Compound, Symmetry, observed, Theory, Remark, Result
ZnCo2O4, Fd-3m, "ZnCo2O4 (Fd-3m): band gap = 1.3 eV (film, x-ray photoemission and absorption with optical spectroscopy)", hybrid DFT (HSE06), -, theoretical E_gap 4.03 eV
Sc2Co, I4/mcm, "formation enthalpy = -80.09 kJ/mol, or -0.2767 eV/atom (powder, direct synthesis calorimetry)", rVV10, -, ΔEf -0.27 eV/atom
Pb5Ge3O11, "P3, No. 143", "band gap = 3.2 eV (single crystal, approximate)", HSE06+D3, -, theoretical smallest valence-to-conduction band separation at the same k-point 3.49 eV
full-Heusler Ru2MnSi, -, -, r2SCAN+rVV10, in its own antiferromagnetic order, net magnetic moment μ 0.00 μB per atom
YbTe, Fm-3m, a = 6.34 Å (NaCl type), vdW-DF-cx, -, a-axis length 6.184 angstrom
HoVO4, I41/amd, "bulk modulus = 143 GPa (powder, high-pressure X-ray diffraction in argon)", r2SCAN+D3, -, bulk modulus K 151 GPa
Cu2NiSn, Fm-3m, a = 5.92 Å (Cu2AlMn type (L21)), AM05, -, a-axis length 5.970 angstrom
rock-salt CoO, Fm-3m, "ordered moment = 3.8 μB (NaCl type, for Co, extrapolated to 0 K)", r2SCAN+D3, D3 may have made this false, local spin moment on Co 2.52 μ_B